DFT results

| Compound | Space group | System | Theory | Remark | Result | lab value |
|---|---|---|---|---|---|---|
| rhombohedral ordered In₀.₆₂₅Al₀.₃₇₅P | R3m | - | PET-MAD-S 1.6 (machine-learned potential) | - | volume per atom 23.7 Å³/atom | - |
| orthorhombic Al1 B2 Ga1 Sb4 | Amm2 | - | DFT (r2SCAN) | - | formation energy 0.21 eV per atom | - |
| tetragonal Ag1 Ga5 Ta2 | P4/mmm | - | hybrid DFT (HSE06) | - | DOS within ~0.2 eV of E_F 0.323 states/eV per atom | - |
| hexagonal Mn5 Rh1 | P6̄2m | - | OFR2 | - | theoretical VBM–CBM gap 0.00 eV | - |
| Ca2HfZrN4 | P2/m | - | DFT (r2SCAN) | - | directionally averaged hole effective mass (harmonic mean) 0.404 m₀; Γ-point frequency of the computational cell's topmost phonon branch 631.2 cm-1 | - |
| rock-salt GaN | Fm-3m | +2% uniaxial strain along [001] | DFT (r2SCAN) | without LO-TO splitting | ω_max(Γ) 299 cm-1 | unstrained GaN (F-43m): highest zone-centre phonon = 552 cm⁻¹ |
| SiO2 | P21/c | +1.5% biaxial strain in the (100) plane | DFT (PBEsol) | - | volume per atom 15.5 Å³/atom | unstrained SiO2 (P3221): volume = 12.58 Å³/atom (298 K, diffraction) |
| orthorhombic Pt5 Ta1 | Cmmm | - | r²SCAN-L | - | theoretical VBM–CBM gap 0.00 eV | - |
| rhombohedral Mo1 O2 V1 | R3̄m | - | SevenNet-l3i5 (machine-learned potential) | - | min. optical phonon freq. at Γ (imag. as negative) -305.0 cm-1 | - |
| cubic Al1 O1 Sc3 | Pm3̄m | with the lattice vectors of Sc₃GaO | r²SCAN+rVV10 | - | DOS within ~0.2 eV of E_F 0.614 states/eV per atom; intraband plasma frequency ω_p (isotropic average) 3.810 eV; ρ_0λ averaged over transport directions 13.18 10⁻¹⁶ Ω m² | - |
| cubic Cd2 Ir1 | Fm3̄m | - | PET-OMAD-S (machine-learned potential) | - | polycrystalline shear modulus in the Voigt-Reuss-Hill approximation 17.85 GPa; Hill Young's modulus E_H 50.87 GPa; elastic constant C11 135.4 GPa; elastic constant C12 102.0 GPa; elastic constant C44 18.63 GPa; Hill-averaged Poisson ratio 0.425 | - |
| cubic In1 Rh3 | Pm3̄m | with the lattice vectors of Pt₃In | r²SCAN+SOC | - | theoretical VBM–CBM gap 0.00 eV | - |